{"compound": "open-framework Si (Si24)", "method": "GFN1-xTB (tight binding)", "effective mass of electrons [m0]": 0.41, "lab value": "Si (phase not stated): electron mass 0.19 m_e (smallest effective mass)"}
{"compound": "ordered SnS0.2Te0.8", "space_group": "I4/mmm", "method": "PET-OMat-S (machine-learned potential)", "Hill shear modulus [GPa]": 21.44, "E_Hill [GPa]": 53.74, "elastic modulus C11 [GPa]": 62.51, "elastic modulus C12 [GPa]": 43.23, "elastic modulus C13 [GPa]": 4.05, "elastic modulus C33 [GPa]": 98.99}
{"compound": "Li4PCl", "space_group": "R-3m", "system": "biaxially strained by -4.5% in the (0001) plane, cell otherwise fixed", "method": "PBEsol", "remark": "doubtful", "orientationally averaged electronic relative permittivity εr,∞": 5.135, "n∞ (orientational average)": 2.266}
{"compound": "ordered Rb0.5K0.5CuO2", "space_group": "Amm2", "system": "(001) in-plane biaxial strain of +1.6%", "method": "PBEsol", "computed bandgap [eV]": 0.8}
{"compound": "Mn2STe", "space_group": "P-6m2", "system": "+3.6% shear strain between [11-20] and [0001]", "method": "LDA", "average electron speed at the Fermi level [10⁵ m/s]": 2.918, "highest spin moment of any atom [μB]": 3.757}
{"compound": "Zn2PCl", "system": "sheet, in the Zn2PBr lattice", "method": "PBE", "remark": "doubtful", "E_vac − E_VBM [eV]": 4.2}
{"compound": "hexagonal ZnS", "system": "+2.4% strain applied along the [11-20] axis", "method": "LDA", "wavenumber of the lowest-lying optical phonon at the Brillouin zone centre (negative if imaginary) [cm^-1]": 61.71}
{"compound": "WMoS2Se2", "space_group": "P-6m2", "system": "-1% uniaxial strain along [1-100]", "method": "GW (G0W0 from PBE)", "remark": "doubtful", "computed bandgap [eV]": 1.2, "lab value": "WMoS2Se2 (alloy, P63/mmc): optical gap 1.74 eV (nanostructure, UV-Vis absorbance)"}
{"compound": "ScBP2", "space_group": "P-3m1", "system": "pressurized to 2.5 GPa", "method": "r2SCAN", "unit cell dimension a [Å]": 3.272, "lattice constant c [Å]": 12.77, "calculated density [g/cm3]": 3.302, "average distance from each atom to its closest neighbor [Å]": 2.239, "shortest B nearest-neighbour distance [Å]": 1.983, "longest B bond length in the first coordination shell [Å]": 1.983}
{"compound": "V3PtSi4", "space_group": "Pm", "method": "PET-OMat-S (machine-learned potential)", "formation energy [eV per atom]": -0.3}
{"compound": "ordered Ba0.5Sr0.5Hf0.5Ti0.5O3", "space_group": "Cm", "method": "GLLB-SC", "computed bandgap [eV]": 4.8}
{"compound": "ZrTaC2", "space_group": "R-3m", "method": "PBE", "resistivity–mean free path product in the basal plane [10⁻¹⁶ Ω m²]": 10.81, "ρ × λ parallel to the c axis [10⁻¹⁶ Ω m²]": 9.613}